Simulation summary

With r2SCAN+SOC, we obtain for HfZrPd2Cu2Al2 [P-4m2] an atomic volume of 15.7 A^3/atom. With LDA, we obtain for HgGa2Se2 [R-3m, no. 166] (remark: doubtful: it relaxed to a cell whose proportions differ from the given one's by over 8%) an atomic volume of 24.7 A^3/atom. Calculations on BeZn2SeTe2 [P3m1] with PBEsol yield an atomic volume of 24.0 A^3/atom. Calculations on Li2ReCl6 [R-3, no. 148] with r2SCAN+D3(BJ) yield an atomic volume of 21.3 A^3/atom. With PET-MAD-S 1.6 (machine-learned potential), we obtain for ScInN2 [I41/amd, no. 141] (at 2.5 GPa) an atomic volume of 11.8 A^3/atom. Calculations on TiNbMoCu [F-43m] (-0.5% biaxial strain in the (001) plane) with HSE06 yield an atomic volume of 15.4 A^3/atom. With PBEsol+D3, we obtain for MgCdZnO3 [P3m1, no. 156] (at 15 GPa) an atomic volume of 11.9 A^3/atom. Calculations on Rb3KO2 [P-4m2] with WC yield an atomic volume of 24.1 A^3/atom. Calculations on WP2 [Immm] with vdW-DF yield an atomic volume of 15.9 A^3/atom. As measured, WP2 (Cmc21) has a volume of 14.64 Å³/atom (diffraction). With LDA, we obtain for AlN (aluminum nitride) [F-43m, no. 216] an atomic volume of 10.3 A^3/atom. When AlN (P63mc) is measured, the volume is 10.43 Å³/atom (diffraction). Calculations on NiCuIn [F-43m, no. 216] with PBEsol yield an atomic volume of 16.0 A^3/atom. Calculations on CaZrRhAl [F-43m, no. 216] with r²SCAN yield an atomic volume of 18.3 A^3/atom. With PET-OMAD-S (machine-learned potential), we obtain for alpha-tungsten trioxide [P4/ncc, no. 130] (+3% uniaxial strain along [110]) an atomic volume of 14.1 A^3/atom. When unstrained WO3 (P4/ncc) is measured, the volume is 13.74 Å³/atom (diffraction). With r2SCAN+rVV10, we obtain for Mo3ZrSe8 [P-3m1, no. 164] an atomic volume of 21.5 A^3/atom. Calculations on wurtz-stannite Cu2CdSiSe4 with SevenNet-l3i5 (machine-learned potential) yield an atomic volume of 23.1 A^3/atom. With LDA, we obtain for Y3AgZn2 [P4/mmm, no. 123] an atomic volume of 21.2 A^3/atom. With EAM (force field), we obtain for WPtAu [P4/nmm, no. 129] (remark: doubtful: it relaxed to a cell whose proportions differ from the given one's by over 8%) an atomic volume of 16.5 A^3/atom. With LDA, we obtain for MgLi2SiSSe3 [Cm, no. 8] an atomic volume of 21.4 A^3/atom. Calculations on Ge2C3 [R3m, no. 160] with optPBE-vdW yield an atomic volume of 11.2 A^3/atom. With rVV10, we obtain for BiSbTe5 [Cm, no. 8] (-1% uniaxial strain along [010]) an atomic volume of 37.2 A^3/atom. With r2SCAN+rVV10, we obtain for InSe (indium monoselenide) [C2/m, no. 12] (+1.5% biaxial strain in the (100) plane) (remark: doubtful: it relaxed to a cell whose proportions differ from the given one's by over 8%) an atomic volume of 27.3 A^3/atom. Calculations on Al2SbBi [I-42d, no. 122] with PBEsol yield an atomic volume of 30.6 A^3/atom. With r²SCAN, we obtain for Ta2Mo3N5 [P-6m2, no. 187] an atomic volume of 10.4 A^3/atom. With PET-MAD-S 1.6 (machine-learned potential), we obtain for InGa5P6 [R3, no. 146] an atomic volume of 21.1 A^3/atom. With r²SCAN, we obtain for InAl4N5 [I-4, no. 82] an atomic volume of 11.3 A^3/atom. With HISS+SOC, we obtain for Mg2Nb2Se7 [C2/m] an atomic volume of 28.4 A^3/atom. Calculations on rutile tungsten dioxide with TM yield an atomic volume of 11.2 A^3/atom. Experimentally, WO2 (P21/c) has a volume of 11.09 Å³/atom (diffraction). With GFN1-xTB (tight binding), we obtain for Ga7P5As2 [R3m, no. 160] an atomic volume of 22.9 A^3/atom. Calculations on NaLiAu2Pb2Te4 [P2] with HSE06 yield an atomic volume of 31.2 A^3/atom. Calculations on L10 MnPd [P4/mmm, no. 123] with r²SCAN yield an atomic volume of 14.9 A^3/atom. Experiment gives MnPd (P4/mmm) a volume of 14.84 Å³/atom (diffraction). Calculations on Si4GeSn3 [Pmm2, no. 25] (+0.8% biaxial strain in the (010) plane) with PBEsol yield an atomic volume of 25.5 A^3/atom. With LDA, we obtain for Pd5SiP [P4/mmm] an atomic volume of 14.0 A^3/atom.